DFT results

With DFT (PBE), we obtain for HfSnN2 [R3m] a density of 8.45 g/cm³, an energy above competing phases of 295 meV/atom and a cohesive energy of 5.66 eV/atom.

As measured, SnO (P4/nmm) has a band gap of 0.7 eV (indirect, optical absorption). With GW (G₀W₀@r2SCAN), we obtain for SnO (tin monoxide) [P2_1/c] (start: r²SCAN) a theoretical band gap of 2.30 eV.

Calculations on RbRh2P2 [I4/mmm] (element: Rh) with r2SCAN meta-GGA yield a mean screening shift of Rh 3d5/2 of 0.27 eV.

Calculations on K2Zr5S8 [P-3m1] with a learned potential, on a structure that the potential relaxed and DFT didn't yield a volume by a learned potential, on a structure that it relaxed and DFT didn't of 20.74 Å³ per atom, a formation energy by a learned potential, on a structure that it relaxed and DFT didn't of -1.732 eV per atom and an energy above rivals by a learned potential, on a structure that it relaxed and DFT didn't of 86 meV per atom.

Calculations on Ba2ZnN2 [I4/mmm] with r2SCAN+rVV10 yield a theoretical Kane energy of the transition across the least direct gap of 0.00 eV.

With r2SCAN+rVV10, we obtain for Sn2ClF3 [P2_13] a magnetic moment of 0.00 μB/atom.

Calculations on YZrB4 [P6/mmm] with r2SCAN meta-GGA yield a formation energy of -0.85 eV/atom.

Calculations on BaAlI7 [P-42_1m] with r2SCAN+rVV10 yield a magnetic moment of 0.00 μB/atom.

With r2SCAN meta-GGA, we obtain for Mg2Zn3Se5 [R3m] a magnetic moment of 0.00 μB/atom.

With r2SCAN+rVV10, we obtain for RbPH2S4 [Fdd2] a change of the mean refractive index with pressure of 72.42 10⁻³ per GPa, a largest acousto-optic figure of merit for longitudinal sound of 150.07 10⁻¹⁵ s³/kg and a largest Brillouin figure n⁷p²/ρv of 1983.3 10⁻⁹ m² s/kg.

With r2SCAN+rVV10, we obtain for NaLi2Al3F12 [C2/c] a magnetic moment of 0.00 μB/atom.

With r2SCAN meta-GGA, we obtain for SrSiHF7 [P1] a magnetic moment of 0.00 μB/atom.

Experimentally, LiRhGa2 (Fm-3m) has a superconducting temperature of 2.4 K (by heat capacity and magnetic susceptibility, on a polycrystal). With isotropic Eliashberg theory in PBEsol, we obtain for LiRhGa2 [Fm-3m] a superconducting temperature by isotropic Eliashberg theory of 3.5 K.

Calculations on Th4Si3As [Pm-3m] with phonons alone in r2SCAN, at 300 K yield a mean free path of electrons at 300 K in r2SCAN of 9.2 nm.

With r2SCAN+rVV10, we obtain for KInIBr3 [Cc] a formation energy of -1.24 eV/atom.

With r2SCAN, of the electrons alone, at long wavelengths, we obtain for Rb2Pb2Si4O11 [C2] a refractive index of 1.670 and a birefringence of 0.074.